Computed values

- ZrPt2S6 [C2/m]: r2SCAN+D3(BJ) (remark: without LO-TO splitting) top optical phonon 355 cm-1
- cesium barium magnesium sulfide (Cs2BaMg2S4) [C2/m]: r2SCAN+D3(BJ)-ATM (remark: without LO-TO splitting) top optical phonon 392 cm-1
- LuGaB2O6 [R-3]: PBEsol (remark: without LO-TO splitting) top optical phonon 1226 cm-1
- mercury tungsten oxide (HgWO4) [I41/a]: HSE06 (remark: without LO-TO splitting) top optical phonon 929 cm-1; vs experiment: HgWO4 (C2/c): highest zone-centre phonon = 924 cm⁻¹ (powder, Raman scattering at ambient pressure)